Calculated properties

We ran r2SCAN on SrRh6Si4 (P-6m2) and found that its mass per unit volume is 8.39 g/cm3, its formation energy ΔEcp relative to the most competing phases is -17 meV per atom, its cohesive energy Ec is 5.74 eV atom⁻¹ and its N(EF) is 0.31 per eV per atom.

When zinc in an interstitial position (Zn_i) in cubic Cu7Ge (Fm-3m) is calculated with r2SCAN (remark: with one Cu atom pushed out of its site, sensitive to the k-mesh, with the framework broken), the binding energy (BE) of one additional Zn atom is -2.82 eV.

We ran r2SCAN, against HSE06's band edges on carbon in an interstitial position (C_i) in monoclinic Ga4SiO8 (C2/m) and found that its donor ionisation energy (EC − ED) is 1.76 eV, its acceptor energy level EA measured from the top of the valence band is 3.17 eV and its distance of the deepest charge transition level from the closer band edge is 1.85 eV.

When a dilute Si solute in Zr3N (R-3c) is calculated with r2SCAN, the dissolution energy of silicon is -0.18 eV, the Si dissolution enthalpy under solute-saturated conditions is 2.29 eV and the Si impurity relaxation volume Ω_rel is 16.9 Å3.

We ran r2SCAN+rVV10 on the (10-11) facet of rhombohedral Mg2Ni3P (R-3m) (no spin) and found that its surface formation energy is 1.77 J m⁻².

We ran r2SCAN on hexagonal V8CN8 (P-6m2) (no spin) and found that its atomic volume is 8.3 Å³ per atom.

When Ca3WO6 (P21/c) is calculated with r2SCAN, the mass per unit volume is 5.17 g/cm3, the formation energy ΔEcp relative to the most competing phases is 8 meV per atom and the cohesive energy Ec is 6.19 eV atom⁻¹.

We ran r2SCAN+rVV10 on the (0001) surface of PbSb4Te7 (P-3m1) and found that its surface formation energy is 0.16 J m⁻².

When monoclinic CaHg2Te3 (Cc) is calculated with G0W0 with spin-orbit coupling, the calculated energy gap is 1.16 eV.

When cubic sodium tetraselenophosphate is calculated with r2SCAN+rVV10, the atomic volume is 23.7 Å³ per atom.

When Sr3Fe2O7 (I4/mmm) is calculated with r2SCAN+U (remark: the magnetic order is undecided), the largest local moment is 3.48 μB, the saturation magnetization is 0.62 T, the absolute spin polarisation at the Fermi level is 100 % and the magnetic energy difference ΔE = E_other − EFM (lowest-energy other order) is 1 meV per magnetic atom. In the lab, Sr3Fe2O7 (I4/mmm) shows an ordered moment of 3.58 μB (for Fe, give or take 0.11, the in-plane moment of an elliptical helix, smaller along c, at 10 K, by neutron diffraction, on a single crystal).

When monoclinic TlBa16Cu15O24 (Cm) is calculated with r2SCANh, the magnetization M is 0.00 μ_B/atom.

When tetragonal LaPd4P2 (P4_2/mnm) is calculated with r2SCAN, the magnetization M is 0.00 μ_B/atom.

We ran r2SCAN on NaBa2Cu3S5 (C2/m) and found that its atomic volume is 21.3 Å³ per atom. Experimentally, NaBa2Cu3S5 (C2/m) has a volume of 21.35 Å³/atom (293 K, diffraction).

When the neutral tellurium vacancy (VTe) in defect chalcopyrite CdAl2Te4 (Te-rich) is calculated with r2SCAN+rVV10, the ΔEf is 2.90 eV.

When Ca3Ga3Ge2TaO14 (P321) is calculated with HSE06, the atomic volume is 12.8 Å³ per atom.

When orthorhombic Gd11LuAl20O48 (F222) is calculated with r2SCAN, the elastic shear modulus is 109 GPa and the E-modulus is 274 GPa.

We ran r2SCAN on the (111) surface of Zr4CuGe (I422) and found that its surface formation energy is 1.88 J m⁻².

We ran r2SCAN on Mg8Se7S (F-43m) and found that its E_f is -1.49 eV atom⁻¹.

When hexagonal YGaO3 (P63cm) is calculated with the study of doping limits (r2SCAN, against HSE06's band edges), the n-type Fermi-level limit below EC is -0.17 eV and the Fermi-level limit for hole doping, measured upward from the top of the valence band is 1.71 eV.

When wittichenite (BiCu3S3) is calculated with r2SCAN, the mass per unit volume is 6.12 g/cm3, the formation energy ΔEcp relative to the most competing phases is 12 meV per atom and the cohesive energy Ec is 3.55 eV atom⁻¹. As measured, it has a density of 6.19 g/cm³ (wittichenite, synthetic).

When hexagonal ScAuSi (P-6m2) is calculated with r2SCAN, the elastic shear modulus is 74 GPa and the E-modulus is 185 GPa.

We ran r2SCAN on orthorhombic Sr2RhZn (Pnma) and found that its mass per unit volume is 5.05 g/cm3, its formation energy ΔEcp relative to the most competing phases is 34 meV per atom, its cohesive energy Ec is 2.96 eV atom⁻¹ and its N(EF) is 0.44 per eV per atom.

We ran G0W0 with spin-orbit coupling on IrS2 (Pnma) and found that its calculated energy gap is 0.99 eV. When it is measured, the optical gap is 0.9 eV (orthorhombic, polycrystal, p-type).

When the (21-31) facet of rhombohedral Ta11NbN12 (R32) is calculated with r2SCAN, the surface formation energy is 3.34 J m⁻².

We ran r2SCAN+rVV10 on the (110) surface of ZrTa2C (Cmmm) and found that its surface formation energy is 2.99 J m⁻².

When a neutral S vacancy in MgHgS2 (I-42d) (S-rich) is calculated with HSE06, the ΔEf is 2.44 eV.

We ran r2SCAN on the (110) surface of TaP2 (C2/m) and found that its surface formation energy is 1.70 J m⁻².

We ran r2SCAN on orthorhombic Y6Ag5Tl (Cmmm) and found that its H2O adsorption energy (r2SCAN) is -1.07 eV, its NH3 adsorption energy (r2SCAN) is -1.09 eV and its H2O adsorption energy minus NH3 adsorption energy with the r2SCAN meta-GGA functional is 0.021 eV.

We ran HSE06 on β-nickel(II) oxalate and found that its calculated energy gap is 4.92 eV.

When orthorhombic Ag5SiO4 (Pnnm) is calculated with r2SCANh, the magnetization M is 0.00 μ_B/atom.

We ran r2SCAN+rVV10 on hexagonal TlCuTe (P-6m2) and found that its bulk modulus is 41 GPa.